Computed values

When Ag1 Au3 Pd2 [C2/m] ((001) biaxial strain, ε = +0.5%) is calculated with SevenNet-l3i5 (machine-learned potential), the volume is 17 Å³/atom. When Al8Te2Se3S3 [Cm] (-0.75% biaxial strain in the (100) plane) is calculated with PET-OMAD-S+D3(BJ) (machine-learned potential), the volume is 23 Å³/atom. When C1 N4 Ti3 V2 [R-3m] (uniaxial strain ε = +2.4% along [11-20]) is calculated with MACE-MPA-0 (machine-learned potential), the volume is 9 Å³/atom. We ran PBE+D3(BJ) on Br1 Cl3 Mg2 [C2/m] and found that its volume is 23 Å³/atom. When Bi1 Ga1 Ni2 O6 [R3] is calculated with PBE+U, the volume is 11 Å³/atom. Measurements on N1 Ti1 (Fm-3m) find a volume of 9.51 Å³/atom (diffraction). We ran DFT (PBEsol) on N1 Ti1 and found that its volume is 9 Å³/atom. When Ir1 O4 W1 [Cmmm] is calculated with PW91, the volume is 11 Å³/atom. When Fe5B2Si [I4/mcm] is calculated with DFT (PBE), the volume is 10 Å³/atom. When SnGe3 [P3m1] is calculated with GFN1-xTB (tight binding), the volume is 26 Å³/atom. We ran DFT (PBEsol) on Ag1 Cu1 Ni4 Sn2 [P4/mmm] (uniaxial strain ε = -1% along [100]) and found that its volume is 13 Å³/atom. When CdZnTe2 [P3m1] is calculated with MACE-MPA-0+D3(BJ) (machine-learned potential), the volume is 32 Å³/atom. We ran DFT-LDA on Al2 As3 In2 N1 [Pm] and found that its volume is 21 Å³/atom. When Sn (I41/amd) is measured, the volume is 27.05 Å³/atom (diffraction). When Sn [P4<sub>3</sub>2<sub>1</sub>2] is calculated with DFT (PBEsol), the volume is 30 Å³/atom. Experiment gives unstrained In2S3 (R-3c) a volume of 21.83 Å³/atom (diffraction). We ran PET-OMat-S+D3(BJ) (machine-learned potential) on γ-In<sub>2</sub>S<sub>3</sub> ((0001) biaxial strain, ε = -2%) and found that its volume is 22 Å³/atom. When Mo1 N4 Ta1 W2 [P3m1] is calculated with DFT (PBEsol), the volume is 10 Å³/atom. We ran DFT (PBEsol) on Hf2S [P63/mmc] (-2.4% biaxial strain in the (0001) plane) and found that its volume is 18 Å³/atom. We ran DFT (PBEsol) on Sr2ZrFeO6 [Fm-3m] and found that its volume is 12 Å³/atom. We ran SevenNet-0 (machine-learned potential) on As2 Co1 Eu1 Mn1 [I-4m2] and found that its volume is 18 Å³/atom. We ran CHGNet 0.3.0 (machine-learned potential) on Pt4GeSi [C2/m] (at 6 GPa) (remark: doubtful) and found that its volume is 16 Å³/atom. When Ca1 Ge1 H1 Li1 O4 [P2<sub>1</sub>] is calculated with DFT (PBEsol), the volume is 11 Å³/atom. We ran DFT-LDA on In2PAs [P-4m2] (at 2 GPa) and found that its volume is 25 Å³/atom. We ran PBE+U on Ni4VGeO8 [Imm2] and found that its volume is 10 Å³/atom. We ran PET-OMAD-S (machine-learned potential) on N3 Ti2 Zr1 [P-3m1] (uniaxial strain ε = -0.75% along [0001]) and found that its volume is 10 Å³/atom. When Li2 Nb1 O6 Ta1 [I4mm] is calculated with BLYP, the volume is 13 Å³/atom.